{"compound": "orthorhombic carbon diselenide", "space_group": "Pbcn, #60", "method": "r²SCAN+D3(BJ)", "volume per atom [Å³ per atom]": 29.7}
{"compound": "MgZnGeSiAs4", "space_group": "I-4", "system": "+1.2% uniaxial strain along [110]", "method": "r2SCAN", "energy relative to the unstrained structure [meV per atom]": 0.937, "uniaxial normal stress (compression negative) [GPa]": 1.073}
{"compound": "monoclinic MgPb₂I₆", "space_group": "C2/m, #12", "method": "r²SCAN+rVV10", "D_calc [g cm⁻³]": 5.510, "average nearest-neighbour interatomic distance [Å]": 3.064, "a-axis lattice constant [Å]": 18.89, "cell parameter along the b axis [Å]": 4.390, "lattice constant c [Å]": 8.884, "lattice angle β of the conventional cell [deg]": 100.8}
{"compound": "87R-silicon carbide", "system": "(0001) in-plane biaxial strain of +2.4%, no out-of-plane cell relaxation", "expt.": "unstrained SiC (6-layer polytype, P63mc): band gap = 3.02 eV (an indirect gap, less the exciton's binding energy, at 4.2 K, by photoluminescence)", "method": "GFN1-xTB (tight binding)", "computed bandgap [eV]": 2.21}
{"compound": "YNi2", "space_group": "Fd-3m", "expt.": "volume = 15.43 Å³/atom (diffraction)", "method": "optPBE-vdW", "volume per atom [Å³ per atom]": 15.6}
{"compound": "Mg3WPd12", "space_group": "P4/mmm", "system": "at 3 GPa", "method": "r2SCAN", "a-axis lattice constant [Å]": 3.890, "lattice constant c [Å]": 15.73, "D_calc [g cm⁻³]": 10.70, "average nearest-neighbour interatomic distance [Å]": 2.728, "min. W–1NN distance [Å]": 2.704, "longest W bond length in the first coordination shell [Å]": 2.751}
{"compound": "trigonal Ti₃Si₅C₈", "space_group": "P3m1, #156", "method": "PBEsol", "formation energy per atom [eV atom⁻¹]": -0.13}
{"compound": "rhombohedral cadmium metastannate", "system": "-2.4% uniaxial deformation along [11̄00]", "method": "r²SCAN+D3(BJ)-ATM", "volume per atom [Å³ per atom]": 12.8}
{"compound": "rhombohedral LaHI₂", "space_group": "R3m, #160", "method": "rVV10", "a-axis lattice constant [Å]": 4.249, "lattice constant c [Å]": 23.34, "D_calc [g cm⁻³]": 5.376, "average nearest-neighbour interatomic distance [Å]": 2.880}
{"compound": "Co2NiIn", "space_group": "P4/mmm", "method": "HSEsol", "volume per atom [Å³ per atom]": 13.2}
{"compound": "tetragonal Sr₂Pt₄Si₃", "space_group": "I4̄m2, #119", "system": "(100)-plane biaxial strain: -3%", "method": "LAK", "refractive index at a wavelength of 193 nm": 1.542, "k at 193 nm": 1.601}
{"compound": "monoclinic CaC₂N₂S₂", "space_group": "C2/c, #15", "method": "PET-OMAD-S (machine-learned potential)", "formation energy per atom [eV atom⁻¹]": -0.43}